Al1 La2 Ni1 O6 (space group P4/mmm)
functional: DFT (r2SCAN)
remark: doubtful
highest spin magnetic moment among all atomic sites: 0.500 Bohr magnetons

β-CrPO4
functional: DFT (r2SCAN)
remark: not the ground state
highest spin magnetic moment among all atomic sites: 2.862 Bohr magnetons
experiment: ordered moment 2.5 μB (β, CrVO4 type, for Cr, neutron diffraction)

S4 Sn1 V1 (space group P3m1), (0001) biaxial strain, ε_∥ = -2.25%, ε_⊥ = 0
functional: LDA+U
highest spin magnetic moment among all atomic sites: 1.217 Bohr magnetons

Cl1 Fe1 N2 Zr1 (space group F222)
functional: DFT-PBEsol
highest spin magnetic moment among all atomic sites: 2.371 Bohr magnetons

Mn3As2P10 (space group P21/c)
functional: DFT-PBE
highest spin magnetic moment among all atomic sites: 1.270 Bohr magnetons

Cu1 Fe1 O12 V4 (space group P-1)
functional: DFT (r2SCAN)
highest spin magnetic moment among all atomic sites: 3.718 Bohr magnetons

Cr1 Li1 S2 (space group P-3m1)
functional: DFT (LDA)
highest spin magnetic moment among all atomic sites: 2.627 Bohr magnetons
experiment: ordered moment 2.26 μB (powder, for Cr, neutron diffraction)

Cd1 Mn1 S2 (space group C2/m), under biaxial strain of +3% in the (001) plane
functional: DFT-PBE
highest spin magnetic moment among all atomic sites: 4.264 Bohr magnetons
energy relative to the unstrained structure: 13.11 meV/atom
average in-plane stress (σ_xx + σ_yy)/2 (tensile > 0): 3.628 GPa

Cl6 K2 Mo1 (space group Fm-3m), under biaxial strain of +2.25% in the (111) plane
functional: HSEsol
highest spin magnetic moment among all atomic sites: 1.745 Bohr magnetons

Nd2 O2 Se1 (space group P-3m1)
functional: DFT-PBEsol
highest spin magnetic moment among all atomic sites: 2.835 Bohr magnetons

La2 Mo1 N2 O2 (space group P-6m2), at p = 10 GPa
functional: HSE06+D3(BJ)
highest spin magnetic moment among all atomic sites: 0.856 Bohr magnetons

Fe1 H4 Mn1 O4 (space group P2/m)
functional: optB86b-vdW
remark: not the ground state
highest spin magnetic moment among all atomic sites: 4.498 Bohr magnetons

Cl2 Fe1 In1 O2, ultrathin sheet
functional: revPBE
highest spin magnetic moment among all atomic sites: 3.779 Bohr magnetons

ordered MnS0.5Se0.5 (space group C222), under +3.38% shear between [001] and [100]
functional: DFT-PBEsol
highest spin magnetic moment among all atomic sites: 3.935 Bohr magnetons

Al2 Fe1 O4 (space group Fd-3m), under biaxial strain of +0.75% in the (001) plane
functional: DFT-PBEsol
highest spin magnetic moment among all atomic sites: 3.454 Bohr magnetons
energy relative to the unstrained structure: 0.678 meV/atom
average in-plane stress (σ_xx + σ_yy)/2 (tensile > 0): 1.711 GPa

Ca2 Mn2 N1 (space group P4/mmm)
functional: hybrid DFT (HSE06)
remark: doubtful: differences from other cells or methods may come from unequal k-meshes, smearings or other settings
highest spin magnetic moment among all atomic sites: 4.447 Bohr magnetons